Simulation summary

## WTa2 (P-1)
PBEsol results
remark: without LO-TO splitting
top zone-centre optical mode: 187 cm⁻¹

## monoclinic Sr2BaPbS4 (P2/m, No. 10)
r²SCAN results
directionally averaged hole effective mass (harmonic mean): 0.807 m0

## trigonal SrMg2F6 (P-31m, No. 162)
LDA results
average volume per atom: 12.9 Å³ per atom

## trigonal Pb3S2Se (P-3m1, No. 164)
PBEsol results
average volume per atom: 26.6 Å³ per atom

## monoclinic Cs2RbKCl2F2 (P2/m, No. 10)
PBEsol+D3(BJ) results
formation energy from the elements: -2.50 eV atom⁻¹

## 2H-silicon carbide (P63mc, No. 186), +1% uniaxial strain along [11-20]
PBEsol results
softest optical mode frequency at q = 0 (negative if unstable): 252.7 cm⁻¹
lattice thermal conductivity (κxx + κyy + κzz)/3 at 300 K: 464.6 W/(m K)
phonon thermal conductivity perpendicular to the c-axis at 300 K: 488.8 W/(m K)
c-axis phonon thermal conductivity κph at T = 300 K: 416.3 W/(m K)
direction-averaged lattice contribution to the thermal conductivity at 300 K with every element isotopically pure: 523.2 W/(m K)
experimental value: unstrained SiC (6H, P63mc): thermal conductivity = 4.9 W/(cm K) (298 K), thermal conductivity = 273 W/(m K) (single crystal, along c, 300 K, semi-insulating); unstrained SiC (α, P63mc): thermal conductivity = 490 W/(m K) (in the basal plane)

## trigonal ordered W0.75Mo0.25N (P3m1, No. 156)
PBEsol+DMFT results
maximum long-time d-shell magnetic moment in the paramagnetic phase: 0.117 μB
maximum short-time (τ = 0) d-shell moment: 1.749 μB
quasiparticle mass renormalization: 1.030

## HP3-silicon disulfide, +1.6% biaxial strain in the (001) plane
PBEsol results
softest optical mode frequency at q = 0 (negative if unstable): 113.3 cm⁻¹
lattice thermal conductivity (κxx + κyy + κzz)/3 at 300 K: 10.96 W/(m K)
phonon thermal conductivity perpendicular to the c-axis at 300 K: 10.28 W/(m K)
c-axis phonon thermal conductivity κph at T = 300 K: 12.31 W/(m K)
direction-averaged lattice contribution to the thermal conductivity at 300 K with every element isotopically pure: 11.12 W/(m K)

## Ca2Au3 (P-3m1)
r2SCAN+SOC results
formation energy from the elements: -0.64 eV atom⁻¹

## tetragonal Mg3NiPd2 (P4/mmm, No. 123)
MACE-MPA-0 (machine-learned potential) results
average volume per atom: 15.4 Å³ per atom

## cubic lithium nitride (Li3N) (Pm-3m, No. 221), +3% uniaxial strain along [001]
MS-PBEl results
average volume per atom: 15.0 Å³ per atom
experimental value: unstrained Li3N (P6/mmm): volume = 11.36 Å³/atom (diffraction)

## trigonal ordered WS0.75Se1.25 (P3m1, No. 156), +2.4% biaxial strain in the (0001) plane, other dimensions held
PET-OMAD-S+D3(BJ) (machine-learned potential) results
E_strain: 18.16 meV per atom
mean biaxial stress (tension positive): 6.400 GPa

## orthorhombic Sr2AgMg (Amm2, No. 38)
SevenNet-l3i5 (machine-learned potential) results
remark: without LO-TO splitting
top zone-centre optical mode: 168 cm⁻¹

## face-centered tetragonal indium, -1% uniaxial strain along [001]
PBEsol+D3(BJ) results
average volume per atom: 24.2 Å³ per atom
experimental value: unstrained In (I4/mmm): volume = 26.02 Å³/atom (diffraction)

## cubic CuAlC4N4 (P-43m, No. 215)
PBEsol+DMFT results
maximum long-time d-shell magnetic moment in the paramagnetic phase: 0.000 μB
maximum short-time (τ = 0) d-shell moment: 0.354 μB

## tetragonal LaLuCu2O2Te2 (P4mm, No. 99)
PBEsol results
directionally averaged hole effective mass (harmonic mean): 0.346 m0
modulus of rigidity (Hill average): 22.19 GPa
E_Hill: 60.97 GPa
second-order elastic constant C11: 161.6 GPa
second-order elastic constant C12: 48.09 GPa

## MgPb2S2Se (Immm)
r²SCAN results
remark: without LO-TO splitting
top zone-centre optical mode: 217 cm⁻¹

## monoclinic MgCdSn2O6 (Pm, No. 6)
HSE06 results
remark: doubtful
directionally averaged hole effective mass (harmonic mean): 1.551 m0

## monoclinic Ca2N2H (C2/c, No. 15)
PBEsol results
formation energy from the elements: -0.71 eV atom⁻¹

## trigonal Sc2AuGa3 (P3m1, No. 156)
HSE06 results
average volume per atom: 18.4 Å³ per atom

## hexagonal lithium peroxide (LiO) (P-6m2, No. 187), at 12 GPa
PBEsol+D3(BJ) results
theoretical direct gap Eg,dir: 2.186 eV
experimental value: LiO (P63/mmc) at ambient pressure: optical gap = 3.0 eV (powder, 295 K, UV/Vis diffuse reflectance)

## orthorhombic ordered BaSe0.75Te0.25 (Pmmm, No. 47)
MACE-MPA-0 (machine-learned potential) results
formation energy from the elements: -1.98 eV atom⁻¹

## trigonal CaIn2Sn2 (P-3m1, No. 164)
PET-OMAD-S (machine-learned potential) results
average volume per atom: 28.8 Å³ per atom

## orthorhombic Sc4Sb2AsTe (Cmmm, No. 65)
PBEsol results
volumetric mass density: 5.582 g/cm3
mean NN distance: 2.794 angstrom
cell length a: 8.105 angstrom
cell length b: 11.43 angstrom
length of lattice vector c: 4.021 angstrom
average Sb-site bond length (6 nearest neighbors): 2.859 angstrom